trigonal CGe₃Si₂ [#156] by GFN1-xTB (tight binding) => density of states within about 0.2 eV of the Fermi level 0.132 states/eV per atom, shear modulus (Hill average) 18.01 GPa, Young's modulus (Hill average) 50.49 GPa, elastic constant C11 102.4 GPa, elastic constant C12 90.68 GPa, elastic constant C13 55.31 GPa
tetragonal InPS₄ [#82], +1% uniaxial strain along [001] by TM => calculated smallest direct gap 2.700 eV [observed: unstrained InPS4 (I-4): band gap = 3.44 eV]
orthorhombic ordered Mg₀.₅Zn₀.₅O [#31], -0.8% biaxial strain in the (001) plane by optPBE-vdW => energy relative to the unstrained cell 0.730 meV/atom, mean in-plane stress, positive in tension -1.070 GPa
trigonal Cd₂HgS₂Te [#156] by r2SCAN+D3(BJ) => formation energy -0.52 eV per atom
3R-CCl₂Lu₂ by SevenNet-l3i5+D3(BJ) (machine-learned potential) => volume 20.3 Å³ per atom
MnGaO3 [P63/mmc] by PBEsol+SOC => net magnetic moment 0.80 μB per atom
tetragonal Al₂CaTe₄ [#125], -0.5% biaxial strain in the (001) plane by HSE06 => calculated smallest direct gap 2.098 eV
tetragonal I₄K₂Se [#139] by r2SCAN-L => formation energy -1.05 eV per atom
hexagonal Hf₃N₄V [#187] by r2SCAN => density 12.24 g/cm³, mean distance to the nearest neighbour 2.206 Å, lattice constant a 3.059 Å, lattice constant c 10.75 Å, mean distance from the V site to its 6 nearest neighbours 2.154 Å
rhombohedral S₂SeSn₃Te₃ [#146] by HSE06 => density of states within about 0.2 eV of the Fermi level 0.212 states/eV per atom
rhombohedral ClFISc [#160] by rVV10 => lowest optical phonon at the zone centre (negative if imaginary) 90.22 cm⁻¹
K3NbO4 [I4/mmm] by HSE06 => volume 16.2 Å³ per atom